{"compound": "AuGaI4", "space_group": "P2/c", "method": "HSE06", "calculated direct gap Eg^dir [eV]": 2.59}
{"compound": "KAlO2", "space_group": "Fd-3m", "method": "HSE06", "calculated direct gap Eg^dir [eV]": 4.56}
{"compound": "YSb3S6", "space_group": "P21/m", "method": "HSE06", "calculated direct gap Eg^dir [eV]": 1.62, "calculated band gap in the presence of spin-orbit coupling [eV]": 1.59}
{"compound": "Bi12SnO20", "space_group": "I23", "measured": "band gap = 2.86 eV (powder, 295 K, diffuse reflectance)", "method": "HSE06", "calculated direct gap Eg^dir [eV]": 3.97, "calculated band gap in the presence of spin-orbit coupling [eV]": 3.22}